At the WC level, Na3AsSe3 (R3c) shows a calculated widest DOS gap near the Fermi level EF of 1.634 eV and a calculated gap between the highest occupied and lowest unoccupied levels of 1.634 eV.

At the r2SCAN level, Ag replacing Zn (Ag_Zn) (site 1 of 2) in MgCdZn₂Te₄ (I4̄, #82) (sublattice concentration 1/8) shows a calculated widest DOS gap near the Fermi level EF of 1.721 eV and a calculated gap between the highest occupied and lowest unoccupied levels of 0.000 eV.

At the r2SCAN level, S substituting for O (2-fold site) in Rb3NaW2O8 (P-3m1) (1 in 24) shows a calculated widest DOS gap near the Fermi level EF of 4.499 eV and a calculated gap between the highest occupied and lowest unoccupied levels of 4.499 eV.

At the HSE06 level, CsLaTe2 (R-3m) shows a calculated widest DOS gap near the Fermi level EF of 2.388 eV and a calculated gap between the highest occupied and lowest unoccupied levels of 2.388 eV.

According to r2SCAN+rVV10, Ge replacing Sn (Ge_Sn) in tin telluride (Pnma, #62) (sublattice concentration 1/16) has a calculated widest DOS gap near the Fermi level EF of 0.331 eV and a calculated gap between the highest occupied and lowest unoccupied levels of 0.331 eV. Experiment gives undoped SnTe (NaCl type, Fm-3m) a band gap of 0.18 eV (at L).

According to r2SCAN, S replacing O (S_O) in NaBa₂O₆I (I4/mmm, #139) (sublattice concentration 1/18) has a calculated widest DOS gap near the Fermi level EF of 2.391 eV and a calculated gap between the highest occupied and lowest unoccupied levels of 2.391 eV.

At the HSE06 level, As substituting for Te (site 2 of 5) in Cd3Hg2Te5 (Cm) (1 in 15) shows a calculated widest DOS gap near the Fermi level EF of 0.785 eV and a calculated gap between the highest occupied and lowest unoccupied levels of 0.000 eV.

At the PBE0 level, Ga substituting for Cd (site 2 of 3) in MgCd3Te4 (Cm) (1 in 12) (remark: doubtful) shows a calculated widest DOS gap near the Fermi level EF of 1.003 eV, a total spin magnetic moment of the cell of 0.500 Bohr magnetons and a highest spin moment of any atom of 0.130 Bohr magnetons.

At the B3LYP level, Cd₃ZnSe₄ (Amm2, #38) shows a calculated widest DOS gap near the Fermi level EF of 1.775 eV and a calculated gap between the highest occupied and lowest unoccupied levels of 1.775 eV.

According to PBEsol+D3(BJ), a neutral S-on-Se antisite defect (S_Se) (site 5 of 5) in Ga₇AlSe₅S₃ (P3m1, #156) (48 atoms/cell) has a calculated widest DOS gap near the Fermi level EF of 1.227 eV and a calculated gap between the highest occupied and lowest unoccupied levels of 1.227 eV.

At the r2SCAN level, Y substituting for Ca in cubic CaSiO3 perovskite (Pm-3m) (12.5% Y) (remark: doubtful: the cell's symmetry or starting geometry may have kept it from a lower structure) shows a calculated widest DOS gap near the Fermi level EF of 4.722 eV.

According to HSE06, Ta replacing W (Ta_W) (next to 6 Se) in a sheet of W₂Mo₃S₂Se₈ (16.7% Ta substitution) has a calculated widest DOS gap near the Fermi level EF of 1.827 eV and a calculated gap between the highest occupied and lowest unoccupied levels of 0.000 eV.

At the GW (G₀W₀@PBEsol) level, neutral O at an interstitial site (Oᵢ) in Zn₄S₃Te (Cm, #8) (32 atoms/cell) shows a calculated widest DOS gap near the Fermi level EF of 1.802 eV and a calculated gap between the highest occupied and lowest unoccupied levels of 1.802 eV.

According to HSE06, Zn replacing Al (Zn_Al) in Mg₂AgAlTe₄ (I4̄2m, #121) (sublattice concentration 1/5) has a calculated widest DOS gap near the Fermi level EF of 2.531 eV and a calculated gap between the highest occupied and lowest unoccupied levels of 0.000 eV.

According to rVV10, layered hexagonal MgMoN₂ has a calculated widest DOS gap near the Fermi level EF of 0.777 eV and a calculated gap between the highest occupied and lowest unoccupied levels of 0.777 eV.

According to r2SCAN, InGa7Sb8 (Pmm2) has a calculated widest DOS gap near the Fermi level EF of 0.253 eV and a calculated gap between the highest occupied and lowest unoccupied levels of 0.253 eV.

At the LDA level, AgGaBr₂I₂ (P1, #1) shows a calculated widest DOS gap near the Fermi level EF of 2.525 eV and a calculated gap between the highest occupied and lowest unoccupied levels of 2.525 eV.

At the DD-r2SCANH level, Li₂CrO₂F (P3̄m1, #164) (remark: not the ground state) shows a calculated widest DOS gap near the Fermi level EF of 5.909 eV, a calculated gap between the highest occupied and lowest unoccupied levels of 5.909 eV and a highest spin moment of any atom of 2.889 Bohr magnetons.

At the HSE06 level, LaAuAsH (P3m1, #156) shows a calculated widest DOS gap near the Fermi level EF of 0.859 eV and a calculated gap between the highest occupied and lowest unoccupied levels of 0.859 eV.

At the r2SCAN-L level, Sb substituting for Te (next to 2 Cd and 2 Zn) in CdZnTe2 (C2) (16.7% Sb) shows a calculated widest DOS gap near the Fermi level EF of 1.005 eV and a calculated gap between the highest occupied and lowest unoccupied levels of 0.000 eV.

According to r2SCAN+D3(BJ), the neutral Ga vacancy (V_Ga) in BaGa₂B₂O₇ (Cmcm, #63) (24 atoms/cell) has a calculated widest DOS gap near the Fermi level EF of 3.095 eV and a calculated gap between the highest occupied and lowest unoccupied levels of 0.040 eV.

According to HSE06+D3(BJ), the neutral Sn vacancy (V_Sn) (next to 2 S and 4 Se) in Sn₂SSe₃ (Pmn2₁, #31) (24 atoms/cell) has a calculated widest DOS gap near the Fermi level EF of 0.914 eV and a calculated gap between the highest occupied and lowest unoccupied levels of 0.914 eV.

According to r2SCAN, Li₂₀Ga₄SeS₁₅ (Cm, #8) has a calculated widest DOS gap near the Fermi level EF of 3.318 eV and a calculated gap between the highest occupied and lowest unoccupied levels of 3.318 eV.

According to PBEsol, InPb2I5 (Fmmm) has a calculated widest DOS gap near the Fermi level EF of 1.730 eV and a calculated gap between the highest occupied and lowest unoccupied levels of 1.730 eV.

According to r2SCAN+D3(BJ)-ATM, Ge replacing Sn (Ge_Sn) in HfSnO₄ (P4̄2₁m, #113) (sublattice concentration 1/4) has a calculated widest DOS gap near the Fermi level EF of 3.323 eV and a calculated gap between the highest occupied and lowest unoccupied levels of 3.323 eV.

At the HSE06 level, KYIn₂Cl₆ (R3, #146) shows a calculated widest DOS gap near the Fermi level EF of 4.447 eV and a calculated gap between the highest occupied and lowest unoccupied levels of 4.447 eV.

According to DD-r2SCANH, lanthanum dititanate (C2/m, #12) has a calculated widest DOS gap near the Fermi level EF of 6.984 eV and a calculated gap between the highest occupied and lowest unoccupied levels of 6.984 eV. Measurements on La2Ti2O7 (monoclinic perovskite, P21) find a band gap of 3.8 eV.

According to HSE06, Zn substituting for In in InNbO4 (Pnc2) (1 in 4) has a calculated widest DOS gap near the Fermi level EF of 3.864 eV, a calculated gap between the highest occupied and lowest unoccupied levels of 0.356 eV, a total spin magnetic moment of the cell of 1 Bohr magnetons and a highest spin moment of any atom of 0.198 Bohr magnetons.

According to HSE06, KRhTe₂ (P3̄m1, #164) has a calculated widest DOS gap near the Fermi level EF of 0.956 eV and a calculated gap between the highest occupied and lowest unoccupied levels of 0.956 eV.

According to r2SCAN+D3(BJ), Sn replacing Ga (Sn_Ga) in LiZn₂GaSe₄ (I4̄2m, #121) (sublattice concentration 1/4) has a calculated widest DOS gap near the Fermi level EF of 1.339 eV and a calculated gap between the highest occupied and lowest unoccupied levels of 0.000 eV.

At the GW (G₀W₀@HSE06) level, a neutral O self-interstitial (Oᵢ) in MgH₄O₂Br₂ (C2/m, #12) (27 atoms/cell) shows a calculated widest DOS gap near the Fermi level EF of 6.685 eV and a calculated gap between the highest occupied and lowest unoccupied levels of 6.685 eV.

According to HSE06, Pt substituting for Te in TeO3 (R-3c) (1 in 8) has a calculated widest DOS gap near the Fermi level EF of 1.077 eV, a calculated gap between the highest occupied and lowest unoccupied levels of 0.000 eV, a total spin magnetic moment of the cell of 2 Bohr magnetons and a highest spin moment of any atom of 0.574 Bohr magnetons. As measured, undoped TeO3 (VF3-type rhombohedral (phase I, beta-TeO3), R-3c) has a band gap of 3.25 eV (powder).